Ni3Sn2Bi2 (space group Cm, no. 8) was studied in SevenNet-0 (machine-learned potential), where its G_Hill equals 18.18 GPa, its Young's modulus (Voigt–Reuss–Hill average) equals 50.89 GPa, its Poisson's ratio from the Hill-averaged bulk and shear moduli equals 0.400, its longitudinal sound velocity vl (polycrystalline) equals 3.301 km/s, its transverse elastic wave velocity in the polycrystal equals 1.351 km/s and its Debye temperature from elastic wave velocities equals 168.3 K.

Hf3N2 (space group R3m, no. 160) (biaxially strained by +1.6% in the (10-10) plane) was studied in DFT-PBEsol, where its volume equals 13.9 Å³/atom.

Within B3LYP, beta-H2NiO2 (at p = 1 GPa) is found to have a maximum site-projected spin moment of 1.686 μB. Experimentally, H2NiO2 (beta, brucite type, P-3m1) at ambient pressure has an ordered moment of 2 μB (powder, for Ni, neutron diffraction).

Within DFT-r2SCAN, GST (Ge2Sb2Te5) (space group Cm, no. 8) (+1.5% [001] uniaxial strain) is found to have a volume of 32.1 Å³/atom.